DFT results

When α-sodium vanadium trioxide in #15 is calculated with DD-r²SCANH, the calculated band gap is 6.5 eV. Measurements on NaVO3 (C2/c) find a band gap of 3.1 eV (powder, 295 K, diffuse reflectance).
We ran PBEsol+DMFT at 600 K with a fixed double counting on CsO2Ti in #227 (double counting: fixed, kelvin: 600) and found that its magnetic ions' share of the states at the poorer edge of the gap by DMFT, taken as 0 if there is no gap or a wide band sets it is 0.0 %.
When Na3(SO4)Br in R3m is calculated with DFT (PBE), the formation energy is -1.7 eV/atom.
We ran r²SCAN+rVV10 on Br3KLi2 in #115 and found that its net magnetic moment is 0.0 μB/atom.
When F6FePdRb in #216 is calculated with r²SCAN+U, the volume is 15 Å³/atom.
When vacancy-ordered double perovskite cesium hexabromohafnate in #225 is calculated with r²SCAN+rVV10, the calculated band gap is 3.6 eV.
When BeO4Ta2 in #31 (spin-restricted) is calculated with DFT (r2SCAN), the formation energy is -2.5 eV/atom.
When F8GeTh in #11 is calculated with r²SCAN+rVV10, the density is 5.74 g/cm³, the energy above competing phases is -42 meV/atom and the cohesive energy is 5.31 eV/atom.
We ran DFT (r2SCAN) on NbPd2 in #71 and found that its volume is 16 Å³/atom.
When VI2 (vanadium(II) iodide) in #227 is calculated with r²SCAN+U+rVV10, the largest atomic moment is 2.71 μB, the magnetisation is 0.00 T and the lead of parallel spins over the best other order is -1 meV per magnetic atom.
When LiCN (lithium cyanide) in #186 is calculated with hybrid DFT (HSE06), the calculated least direct gap is 6.62 eV.
We ran a study of an altermagnet's splitting in HSE06 (with r²SCAN's k-mesh correction) on MnCN2 in Fdd2 and found that its mean altermagnetic splitting in HSE06 is 0.185 eV.
We ran DFT (r2SCAN) on MnGeAs2 (manganese germanium diarsenide) in #122 and found that its calculated band gap is 1.1 eV.
When Cl5LiV2 in #20 is calculated with r²SCAN+U+rVV10, the largest atomic moment is 2.42 μB, the magnetisation is 0.00 T and the lead of parallel spins over the best other order is -133.6 meV per magnetic atom.
When Ba2Fe2O5 (dibarium ferrite) in #74 is calculated with DFT (r2SCAN), the density is 5.90 g/cm³ and the cohesive energy is 5.39 eV/atom.
When OsPS in #14 is calculated with DFT (r2SCAN), the density is 9.23 g/cm³, the energy above competing phases is -17 meV/atom and the cohesive energy is 5.39 eV/atom. When it is measured, the density is 9.24 g/cm³ (arsenopyrite type, 298 K, X-ray density).
When AsBrCdO2 in #1 is calculated with HSE06+D3, the calculated least direct gap is 4.32 eV, the density is 5.28 g/cm³ and the energy above competing phases is 18 meV/atom.
We ran r²SCAN+U on CoTa2O6 (cobalt(II) tantalate) in #15 and found that its lead of parallel spins with both orders on one structure is -0.1 meV per magnetic atom, its change of the lead of parallel spins for each 1% more volume is 0.02 meV per magnetic atom, its excess volume of parallel spins over the opposed order is 0.00 % and its size of the moments with parallel spins over that in the opposed order is 1.00.
When Gd2H6Os in #225 is calculated with DFT (r2SCAN), the volume is 11 Å³/atom.
When BaMn3O4 in #31 is calculated with r²SCAN+U, the density is 4.93 g/cm³ and the energy above competing phases is 51 meV/atom.
When HNi3O4 in #74 is calculated with r²SCAN+U, the volume is 9 Å³/atom.
We ran DFT (r2SCAN) on BiCo2LaO6 in #99 and found that its volume is 13 Å³/atom.
When Cu2O4PdSr in #131 is calculated with DFT (r2SCAN), the density is 6.81 g/cm³, the energy above competing phases is 43 meV/atom, the cohesive energy is 4.43 eV/atom and the states at Fermi level is 0.16 per eV per atom.
When Li2MgS2 in #132 is calculated with DFT (r2SCAN), the volume is 20 Å³/atom.
When cubic K2SiH6 in Fm-3m (start: HSE06) is calculated with derived from G0W0 from HSE06, the widening of HSE06's gap by G0W0 is 1.95 eV.
When A15 vanadium-gallium is calculated with DFT (r2SCAN), the volume is 14 Å³/atom.
When Bi4La3Li3 in #220 is calculated with DFT (r2SCAN), the net magnetic moment is 0.0 μB/atom.
We ran hybrid DFT (HSE06) on ZrI2 (zirconium(II) iodide) in #11 and found that its calculated least direct gap is 0.85 eV and its density is 5.23 g/cm³. Experiment gives ZrI2 (α (β-MoTe2 type), P21/m) a band gap of 0.1 eV (approximate, electrical).
We ran r²SCAN+U, with Eu²⁺ and U = 5 eV on RbLaEuF6 in P-6 and found that its position of the lowest empty 4f level by r2SCAN+U is 15.4 eV and its position of the highest filled 4f level by r2SCAN+U is 4.3 eV.
When GaHfLiPd in #216 is calculated with hybrid DFT (HSE06), the formation energy is -0.7 eV/atom.
We ran r²SCAN+rVV10 on CaCr2O4Sr in #123 and found that its net magnetic moment is 0.0 μB/atom.
We ran DFT (r2SCAN) on AuMn in #129 and found that its volume is 16 Å³/atom.